First-principles data

Crystal & Space group & System & expt. & Theory & Calculated E_g [eV] \\
\hline
ZnCdGa4O8 & C2/m & +3.6% shear strain between [001] and [010] & - & HSE06 & 2.68 \\
CuGa3Sb2Se2 & P-4m2 & - & - & PBEsol & 0.00 \\
CaRhNiSi2 & I-4m2 & - & - & HSEsol & 0.00 \\
Ti3Rh2Ag & #123 & - & - & HSE06 & 0.00 \\
NaLiHgF6 & #149 & - & - & r²SCAN & 0.00 \\
Ba2Ca2P2O & #139 & - & - & HSE06 & 1.20 \\
CuAl2-type iron digermanide & - & - & band gap 0 eV (metallic, no gap) & rMGGAC & 0.00 \\
InGaAl2O6 & #148 & uniaxial strain ∥ [0001]: +1%, transverse dimensions constant & - & PBEsol & 3.03 \\
SrInS2Cl & #12 & in the SrBiS2Cl lattice & - & HSE06 & 2.23 \\
Sr3Ca2Bi2O2 & #115 & - & - & LDA (VWN) & 0.50 \\
Ga2AlP2As & #156 & +2.4% (0001) biaxial strain & - & HSE06 & 1.85 \\
BaIn2O4 & P21/m & - & BaIn2O4 (monoclinic, P21/c): band gap 2.8 eV (powder, diffuse reflectance) & HISS+SOC & 4.74 \\
CaZrPd2 & #123 & - & - & optB88-vdW & 0.00 \\
niobium disilicide & #63 & - & NbSi2 (phase not stated): band gap 0 eV (metallic, no gap) & PBEsol+DMFT & 0.00 \\
Y6Co4NiPd & #139 & -2.4% [100] uniaxial strain & - & HSE06 & 0.00 \\
MgScSn2 & #123 & - & - & HISS & 0.00 \\
Cu2Zn3 & R-3m & - & - & r²SCAN & 0.00 \\
Ta2V2C3 & #160 & - & - & r²SCAN & 0.00 \\
CsTlSnCl5Br & #44 & - & - & r2SCANh & 3.43 \\
In4B3Sb3As4 & #160 & - & - & HSE06 & 0.00 \\
Fe6Co3SiGe2 & #12 & - & - & HSE06 & 0.00 \\
Sc2RuNi & Fm-3m & - & - & TPSS & 0.00 \\
germanium oxide & #141 & - & GeO2 (amorphous): optical gap 5.6 eV (absorption edge, fused glass) & GW (G0W0@PBE) & 4.63 \\
ScAl2N3 & Imm2 & - & - & SCAN0 & 4.75 \\